Calculations on La2SmAg (I4/mmm) with MACE-MPA-0 (machine-learned potential) (remark: not the ground state) yield a lowest optical phonon at the zone centre (negative if imaginary) of 37.76 cm⁻¹.
With rev-vdW-DF2, we obtain for AgAuS (C2/c, #15) a formation energy of -0.04 eV per atom.
With DFT (LDA), we obtain for Ni2GeSi (P4/nmm) (+3% biaxial strain in the (001) plane) a density of states within about 0.2 eV of the Fermi level of 0.327 states/eV per atom.
Calculations on VSnS3Se (Ima2, #46) (+2% biaxial strain in the (001) plane, other dimensions held) with DFT-r2SCAN yield a density of states within about 0.4 eV of the Fermi level of 0.465 states/eV per atom, a spin polarisation near the Fermi level of 64.28 %, a largest spin moment on one atom of 1.253 μB, an energy relative to the unstrained cell of 5.104 meV/atom and a mean in-plane stress, positive in tension of 1.752 GPa.
Calculations on Ti3ZnIn2 (P4/mmm, #123) with DFT-PBEsol yield a bulk modulus of 113 GPa.
Calculations on BaLi4Sb2 (R-3m) with AM05 yield a mean electron effective mass of 0.37 electron masses.
With DFT-PBEsol, we obtain for Al4MnPd5 (P4/mmm, #123) (remark: not the ground state) a formation energy of -0.75 eV per atom.
With RPA@r2SCAN, we obtain for NiInSn (F-43m, #216) a formation energy of -0.23 eV per atom.
Calculations on Sc3Zr3VBi2 (P-62m) with DFT-PBEsol yield a volume of 22.1 Å³ per atom.
With DFT-PBEsol, we obtain for Mo3MnSn2C2 (P3m1, #156) a density of states within about 0.2 eV of the Fermi level of 0.677 states/eV per atom, a spin polarisation near the Fermi level of -19.63 % and a largest spin moment on one atom of 1.143 μB.
With DFT-HSE06, we obtain for Ni2PdCuSn4 (P-3m1, #164) a density of states within about 0.2 eV of the Fermi level of 0.311 states/eV per atom.
With DFT-PBEsol, we obtain for TaW2B4 (Immm, #71) (+2.25% shear strain between [100] and [010]) a density of states within about 0.2 eV of the Fermi level of 0.307 states/eV per atom, an energy relative to the unstrained cell of 4.115 meV/atom and a shear stress of 6.010 GPa.
Calculations on ordered Hf0.5Ti1.5Si (Fmm2, #42) with DFT-PBEsol yield a calculated band gap of 0.00 eV.
With DFT-PBEsol, we obtain for ordered YIn0.75Ga0.25O3 (P-1, #2) a formation energy of -2.68 eV per atom.
Calculations on ordered In0.6Al0.4P0.4As0.6 (Imm2, #44) with AM05 (remark: doubtful: it includes the strain energy of another functional's geometry) yield a formation energy of -0.30 eV per atom.
With PET-OMat-S (machine-learned potential), we obtain for ZrCrAl6 (P4/mmm) a formation energy of -0.30 eV per atom.
With r2SCAN+rVV10, we obtain for HfTaTeSSe2 (Pm, #6) (-1.2% biaxial strain in the (001) plane) a lattice constant a of 6.211 Å, a lattice constant b of 3.576 Å, a lattice constant c of 25.47 Å, a density of 7.948 g/cm³, a mean distance to the nearest neighbour of 2.597 Å and a shortest distance from Ta to its first shell of neighbours of 2.487 Å.
With DFT-PBEsol, we obtain for ordered La2GeS0.5Se0.5 (Imma, #74) (Imma order with 62% unlike pairs) a calculated band gap of 0.00 eV.
With TM, we obtain for Cd5S4Se (I4/m) (+2% uniaxial strain along [001]) a volume of 20.7 Å³ per atom.
With MACE-MPA-0 (machine-learned potential), we obtain for BaGdFe4O7 (I-4, #82) a volume of 14.7 Å³ per atom.
With WC, we obtain for Ba2MgAs2 (Ibam) (remark: doubtful: it includes the strain energy of another functional's geometry) a formation energy of -1.14 eV per atom.
Calculations on Ir8Ni (I4/mmm, #139) (+1% biaxial strain in the (110) plane) with DFT (LDA) yield a density of states within about 0.2 eV of the Fermi level of 1.138 states/eV per atom.
Calculations on fergusonite LuNbO4 (C2/c, #15) with DFT-r2SCAN yield a volume of 11.9 Å³ per atom.
With DFT-r2SCAN, we obtain for Zr2CoNi (Amm2) (-1% uniaxial strain along [001]) a volume of 16.2 Å³ per atom.
With PET-MAD-S 1.6 (machine-learned potential), we obtain for Pd7Cd (Fm-3m, #225) a volume of 15.3 Å³ per atom.
Calculations on Mn3Ga4 (Immm) with DFT-PBEsol yield a formation energy of 0.01 eV per atom.
Calculations on ordered ZnGa0.5Al0.5 (Pmma, #51) with DFT-r2SCAN yield a formation energy of 0.06 eV per atom.
Calculations on C15H7Cl2N4O2 (P2_1/c, #14) with HSE12s yield a calculated band gap of 0.48 eV.
Calculations on Au2Ni2In2BiSb (Pm, #6) with DFT-PBEsol yield a volume of 20.1 Å³ per atom.
With DFT-PBEsol, we obtain for TiTa2Ge6 (C222, #21) (+1.6% uniaxial strain along [001]) (remark: doubtful) an energy relative to the unstrained cell of 4.138 meV/atom.
With DFT-PBEsol, we obtain for Pb2LaTaO6 (R-3) a bulk modulus of 105 GPa.
Measurements on Lu3NbO7 (alloy, Fm-3m) find a band gap of 3.8 eV (absorption edge in optical transmission). With HSE12, we obtain for Lu3NbO7 (Pnma) a calculated smallest direct gap of 4.912 eV.